Calculated properties

When Hg2 K1 (Fd-3m) is calculated with r²SCAN, the calculated energy gap is 0.00 eV. Measurements on Hg2 K1 (Imma) find a band gap of 0 eV (a metal, no gap).
We ran r2SCAN+U on Ca2 Fe1 Nb1 O6 (R3) and found that its largest atomic magnetic moment is 3.97 μ_B, its magnetization is 0.00 T and its energy of the lowest non-ferromagnetic order relative to the ferromagnetic state is -17 meV per magnetic atom.
We ran r²SCAN on Ag1 Ga1 I4 (P-42c) and found that its total magnetic moment per atom is 0.00 Bohr magnetons per atom.
We ran r²SCAN on Mn1 Ni1 Si1 (Pnma) and found that its largest atomic magnetic moment is 3.15 μ_B, its magnetization is 0.99 T, its spin polarization ratio at the Fermi energy (absolute value) is 10 % and its energy of the lowest non-ferromagnetic order relative to the ferromagnetic state is 55 meV per magnetic atom. Experiment gives it a saturation moment per atom of 0.837 μB (orthorhombic Co2P type, powder, Faraday method).
We ran r2SCAN+rVV10 on Ni1 S3 Ta1 Tl1 (Cmcm) and found that its mass density is 7.80 g/cm^3, its E_coh per atom is 4.99 eV per atom and its density of states at the Fermi level is 0.186 per eV per atom.
When Ce1 F6 Rb2 (Fm-3m) is calculated with r2SCAN+U, the V/N is 20.4 Å³ per atom.
We ran GGA-PBE on Cu3 La1 Si2 (P6/mmm) and found that its V/N is 16.3 Å³ per atom.
When Bi1 O6 Ra2 Ta1 (C2) is calculated with HSE, the enthalpy of formation is -2.48 eV per atom.
We ran r²SCAN on Ca2PI (R-3m) and found that its mass density is 3.32 g/cm^3, its decomposition energy (negative if stable) is -61 meV per atom and its E_coh per atom is 3.84 eV per atom.
When chalcopyrite copper aluminum disulfide (I-42d) is calculated with HSEsol, the V/N is 18.1 Å³ per atom. Measurements on CuAlS2 (I-42d) find a volume of 18.57 Å³/atom (diffraction).
When Hg1 S6 Ta3 (P6_322) (NM calculation) is calculated with r²SCAN, the V/N is 26.2 Å³ per atom.
When copper(I) bromide (CuBr) (P3_121) is calculated with rev-vdW-DF2, the enthalpy of formation is -0.21 eV per atom. Measurements on CuBr (sphalerite, F-43m) find a formation enthalpy of -104.6 kJ/mol.